Ba4SbTe2I (I4/mmm); MS-PBEl; volume: 45.8 Å³/atom
RbSnP (P3m1); PET-OMat-S (machine-learned potential); volume: 32.6 Å³/atom
Sc3Ru2Ni (P4/mmm); SevenNet-0 (machine-learned potential); volume: 16.4 Å³/atom
Mo2Si (I4/mcm); r²SCAN; volume: 14.4 Å³/atom
LuNi2Si2 (I4/mmm), +2% [100] uniaxial strain; r2SCAN+rVV10; volume: 14.3 Å³/atom
Rb3Cl2Br (P-3m1); LDA; volume: 33.8 Å³/atom
HgRh2NiC (P4/mmm); rev-vdW-DF2; volume: 13.1 Å³/atom
SnGeSi4 (I-4m2); PBEsol; volume: 22.5 Å³/atom
GaAlBAs3 (P3m1), at 7.5 GPa; PET-OMat-S (machine-learned potential); volume: 18.8 Å³/atom
V (Im-3m), -1.5% uniaxial strain along [111]; PET-OMAD-S (machine-learned potential); volume: 12.9 Å³/atom [measured: unstrained V (Im-3m): volume 13.88 Å³/atom (diffraction)]
ordered In0.25Al0.75N (R3m), ε_biax = +3.6% in the (0001) plane; r²SCAN; volume: 12.3 Å³/atom
Al2PSb (Cm); PBEsol; volume: 24.4 Å³/atom
ordered ScSi0.5Ge0.5Se3 (R3); LDA; volume: 23.2 Å³/atom
Nb2CN (Imm2); MACE-MPA-0 (machine-learned potential); volume: 11.3 Å³/atom
AuNiSb (F-43m); HSE06; volume: 18.1 Å³/atom
ordered In0.25Ga0.75As (Pmm2); GFN1-xTB (tight binding); volume: 24.3 Å³/atom
Sc3RuLiAg (I4/mmm); r2SCAN+rVV10; volume: 18.6 Å³/atom
S (sulfur) (Cmme); LDA (remark: doubtful: it relaxed to a cell whose proportions differ from the given one's by over 8%); volume: 21.6 Å³/atom [measured: S (Fddd): volume 25.52 Å³/atom (diffraction)]
LaFe2SiP (I4mm); HSE06; volume: 15.5 Å³/atom
YFCl2 (P6_3/mmc); rVV10; volume: 21.3 Å³/atom
SrHfF6 (Fm-3m), Fm-3m starting geometry; r²SCAN; volume: 21.6 Å³/atom [measured: SrHfF6 (P21/c): volume 15.94 Å³/atom (293 K, diffraction)]
WAuSe4 (P2/m); HSE03; volume: 23.8 Å³/atom
ordered In0.5Ga0.25Al0.25P0.75Sb0.25 (Cm); r²SCAN; volume: 25.0 Å³/atom
NaO (P63/mmc), at 3 GPa; mBEEF; volume: 11.6 Å³/atom [measured: NaO (P-62m) at ambient pressure: volume 12.48 Å³/atom (diffraction)]
LiNaAg2Se2 (P-3m1); PET-OMAD-S (machine-learned potential); volume: 19.9 Å³/atom
Mg4IrAgGe2 (P-6m2); optB88-vdW; volume: 18.5 Å³/atom
1T-tantalum disulfide; optB88-vdW; volume: 19.7 Å³/atom [measured: TaS2 (Fmm2): volume 35.06 Å³/atom (diffraction)]
Ba2LaAu (P4/mmm); r²SCAN; volume: 40.9 Å³/atom
ordered PbS0.8Te0.2 (R-3m), ε_biax = +1% in the (11-20) plane; PET-OMat-S (machine-learned potential); volume: 29.0 Å³/atom
HfZrPd3Ag (Imm2); HSEsol; volume: 16.9 Å³/atom
ordered CdSe0.2Te0.8 (R3m), ε_biax = -2% in the (0001) plane; r²SCAN; volume: 33.1 Å³/atom
Nb3WO8 (R3m); r2SCAN+D3(BJ); volume: 12.0 Å³/atom